MoTe2 (space group P-6m2) | r2SCAN+rVV10 shifted to the HSE06 gap | RI (long-wavelength limit) 3.62 | high-frequency dielectric constant 13.1 | n at 589 nm 4.94 | long-wavelength Δn 0.938 | birefringence at a wavelength of 589 nm 2.032 | absorption threshold for vertical transitions at α = 1 μm⁻¹ 1.49 eV; vs experiment: MoTe2 (2H, P63/mmc): refractive index 4.84 (at 1550 nm, in the basal plane, spectroscopic ellipsometry), electronic permittivity 20.3 (in the basal plane, infrared reflectivity); MoTe2 (P63/mmc): size of the birefringence 1.54 (roughly, negative, for light of 1,550 nm, by spectroscopic ellipsometry, on exfoliated multilayer flakes)
Hf2TiN (space group Immm) | DFT-r2SCAN | ε″ (interband, 0.5 eV) 18 | ε″ (interband, 0.75 eV) 21 | ε″ (interband, 1 eV) 25 | ε″ (interband, 1.25 eV) 28 | ε″ (interband, 1.5 eV) 27 | ε″ (interband, 2 eV) 23